Na2NiZnO4 in P2/m by r²SCAN => average volume per atom 10.0 A^3/atom
Mo2SiC in Imm2 by r²SCAN => average volume per atom 12.0 A^3/atom
ReCrB2 in Amm2 by AM05 => average volume per atom 9.0 A^3/atom
IrO2 in P42/mnm, -1.5% uniaxial strain along [001] by SevenNet-0 (machine-learned potential) => average volume per atom 11.0 A^3/atom [expt.: unstrained IrO2 (P42/mnm): volume 10.68 Å³/atom (diffraction)]
HfTa2V3N6 in P-6m2 by OFR2 => average volume per atom 9.7 A^3/atom
Hf4RuAl in I422 by AM05 => average volume per atom 19.1 A^3/atom
SrMnAs in P4/nmm by rVV10 (remark: not the ground state) => average volume per atom 24.0 A^3/atom
Mn3Ge in I4/mmm, +1% biaxial strain in the (100) plane by PBEsol (remark: not the ground state) => average volume per atom 11.6 A^3/atom
HfSnO4 in P21/m by PET-OMAD-S (machine-learned potential) => average volume per atom 11.4 A^3/atom
BeMg3S2Se2 in R3m by vdW-DF-cx => average volume per atom 22.2 A^3/atom
Na2POF5 in Imm2 by HSE06 => average volume per atom 14.8 A^3/atom
LaIrAl3 in I4mm by SevenNet-0 (machine-learned potential) (remark: doubtful: it relaxed to a cell whose proportions differ from the given one's by over 8%) => average volume per atom 20.6 A^3/atom
Al3P2Sb in P3m1, -1.6% uniaxial strain along [11-20] by PBEsol => average volume per atom 23.0 A^3/atom
WTi5C4Si2 in P3m1 by PBEsol => average volume per atom 11.7 A^3/atom
HfSiC2 in Pmc21, -1.2% biaxial strain in the (001) plane by BLYP => average volume per atom 13.4 A^3/atom
RbScGeBr5Cl in P1 by r²SCAN => average volume per atom 35.7 A^3/atom
TiAgZn in P-6m2 by LAK => average volume per atom 16.9 A^3/atom
Hg2OTe in I-42d by HSE06 => average volume per atom 24.8 A^3/atom
MgTaGe in P4/nmm by r2SCAN+SOC => average volume per atom 18.6 A^3/atom
Sr2LuPO6 in Fm-3m, started as Fm-3m by BEEF-vdW => average volume per atom 12.1 A^3/atom
Ru4Al3Ge in P4/mmm by r²SCAN => average volume per atom 13.3 A^3/atom
BPS4 in I222 by rev-vdW-DF2 => average volume per atom 21.6 A^3/atom [expt.: volume 22.15 Å³/atom (diffraction)]
Al2TeSe4 in I4/m, -2% uniaxial strain along [110] by PBEsol+D3(BJ) => average volume per atom 23.0 A^3/atom
Cd2OTe in I-42d, +1.5% biaxial strain in the (001) plane by HSE06 => average volume per atom 23.9 A^3/atom